[GGA-PBE] (100) ZrHf3N4 surface (Imm2, #44), film thickness 4.7 Å: density of states within about 0.2 eV of the Fermi level = 0.628 states/eV per atom
[GGA-PBEsol] (100) polar orthorhombic HfO2 surface (Pca2_1, #29), film thickness 7.8 Å: electron affinity = 3.10 eV [experimental value: HfO2 (phase not stated): electron affinity 2.5 eV]
[r²SCAN] RbFeS2 (C2/c), (001) surface, 7.2 Å film (remark: doubtful: it includes the strain energy of another functional's geometry): surface energy = 0.52 J/m²
[MACE-MPA-0 (machine-learned potential)] TiGe2O6 (C2, #5): transverse speed of sound in a polycrystal = 2.462 km/s, elastic Debye temperature = 318.4 K
[PET-MAD-S 1.6 (machine-learned potential)] (010) MoHfAs4 surface (Cm, #8), film thickness 10.1 Å: surface energy = 1.54 J/m²
[GGA-PBE] C15 Co2Ta (Fd-3m, #227), zinc substitutional on cobalt (Zn_Co), 1-in-16 replacement: density of states within about 0.4 eV of the Fermi level = 1.394 states/eV per atom, spin polarisation near the Fermi level = -4.62 %, largest spin moment on one atom = 0.158 μB
[GGA-PBE] (010) Sc3Y2N5 surface (Immm, #71), film thickness 7.0 Å: ionization potential = 3.32 eV
[PET-OMat-S (machine-learned potential)] SnSi2CGe2 (Imm2), (100) surface, 3.8 Å film: surface energy = 0.81 J/m²
[GGA-PBE] (11-20) NiAs-type CrSb surface, film thickness 7.9 Å: density of states within about 0.2 eV of the Fermi level = 0.530 states/eV per atom, spin polarisation near the Fermi level = 60.94 %, largest spin moment on one atom = 3.830 μB
[GGA-PBEsol] CsMn2P2 (I4/mmm): density of states within about 0.4 eV of the Fermi level = 0.678 states/eV per atom, spin polarisation near the Fermi level = -60.12 %, largest spin moment on one atom = 1.792 μB [experimental value: ordered moment 2.94 μB (for Mn, at 3.5 K, by neutron diffraction, on a powder)]
[GGA-PBEsol] AgInSe2 (P4/nmm), (100) surface, 3.9 Å film: mean distance to the nearest neighbour = 2.541 Å, distance between the film's outermost nuclei = 3.106 Å, shortest distance between two atoms = 2.502 Å
[PW91] GeSn2N4 (R3m, #160) (remark: doubtful: it includes the strain energy of another functional's geometry): energy of formation = 0.15 eV per atom